MS-B86bl run on AgZnVO4 (I-4) finished: volume = 16.0 Å^3/atom
r2SCAN+rVV10 run on V5ZnC2 (Immm) (remark: doubtful: it includes the strain energy of another functional's geometry) finished: ΔHf = -0.42 eV atom⁻¹
r2SCAN meta-GGA run on FeSi2 (Cmce), -1% biaxial strain in the (010) plane finished: volume = 12.0 Å^3/atom [experimental value: unstrained FeSi2 (Cmce): volume 12.54 Å³/atom (diffraction)]
PET-OMat-S (machine-learned potential) run on YLi2Ga2 (I4/mmm) (remark: without LO-TO splitting) finished: highest optical phonon frequency at Γ = 458 cm⁻¹